DFT results

## Sr-Pt-Al compound SrPtAl (space group Pnma, orthorhombic)
r²SCAN results
density: 7.53 g/cm³
cohesive energy: 4.58 eV/atom
states at Fermi level: 0.48 per eV per atom

## Br2 H1 La1 (space group P6<sub>3</sub>/mmc, hexagonal)
DD-r2SCANH with spin-orbit coupling results
excess of the least direct gap over the band gap by DD-r2SCANH: 0.00 eV

## Ca2CuO2F2 (space group I4/mmm)
r²SCAN results
largest atomic moment: 0.48 μB
magnetisation: 0.00 T
lead of parallel spins over the best other order: -42 meV per magnetic atom

## CrMn (space group Fd-3m)
r²SCAN results
net magnetic moment: 0.00 μB per atom

## lithium iron orthosilicate (space group P2<sub>1</sub>/m, monoclinic)
r2SCAN+U results
computed band gap: 3.23 eV

## MnAl<sub>2</sub>C<sub>2</sub> (manganese aluminum carbide) (space group P2/c, monoclinic)
r²SCAN results
density: 3.87 g/cm³
cohesive energy: 5.11 eV/atom

## zinc carbodiimide (space group R-3m, rhombohedral)
HSE06 results
computed band gap: 3.41 eV
lab value: ZnCN2 (I-42d): band gap 4.32 eV (indirect gap)

## RbAuSe<sub>3</sub> (rubidium gold selenide) (space group C2/c, monoclinic)
r²SCAN results
volume: 31.3 Å³ per atom

## sodium triborate (space group P2<sub>1</sub>, monoclinic)
r²SCAN results
shear modulus: 31 GPa
Young's modulus: 75 GPa

## thiospinel Co<sub>2</sub>FeS<sub>4</sub>
r²SCAN results
density: 4.65 g/cm³
energy above competing phases: 17 meV/atom
cohesive energy: 4.23 eV/atom

## C1 Mo2 Pr1 Si2 (space group P4/mmm, tetragonal)
r²SCAN results
remark: 4f moments left out
net magnetic moment: 0.00 μB per atom

## K-Au-Bi compound K<sub>3</sub>Au<sub>3</sub>Bi<sub>2</sub> (space group P6<sub>3</sub>mc, hexagonal)
HSE06 results
computed least direct gap: 1.63 eV